crystal; symmetry; case; lab value; method; remark; computed bandgap energy [eV]
SnBi; -; (100) film, about 9 Å thick, with Ge for the outermost Sn; -; DFT-r2SCAN; -; 0.0
Pt2Si3; P6_3/mmc; (0001) surface, film thickness 6.1 Å; -; DFT (LDA); -; 0.0
aluminium sulphide; R-3c; (0001) surface, film thickness 5.4 Å; bulk Al2S3 (P61): band gap = 4.1 eV; DFT-r2SCAN; -; 2.4
Mo2W; -; (010)-oriented film, ≈9-Å-thick layer, film plane {110} in the underlying cubic frame; -; DFT-PBEsol; -; 0.0
potassium tetrafluorogallate; I-4m2; -; -; DFT-HSE06; doubtful: the result may owe much to the strain of another method's geometry; 7.3
NaSScTe; R3m; -; -; DFT-HSE06; -; 1.4
YCuAs2; P4/nmm; (100) surface, 3.9 Å film; -; DFT-r2SCAN; -; 0.0
cadmium(II) oxide; F-43m; (110) surface, film thickness 5.5 Å; bulk CdO (Fm-3m): band gap = 0.8 eV; r²SCAN+D4; -; 1.1
Cd3Na2SSe3; R3m; -; -; DFT-PBEsol; -; 1.0
AlAs5Ga4; I-4; -; Al0.2Ga0.8As (alloy, F-43m): band gap = 1.76 eV (film, low temperature, -400 mV bias, photocurrent onset); DFT-r2SCAN; -; 1.2
3C-carborundum; -; -; band gap = 2.36 eV (3C, 300 K); DFT-PBEsol; -; 1.2
CdPb4Te5; I4/m; (110) surface, film thickness 7.1 Å; -; DFT-HSE06; -; 1.5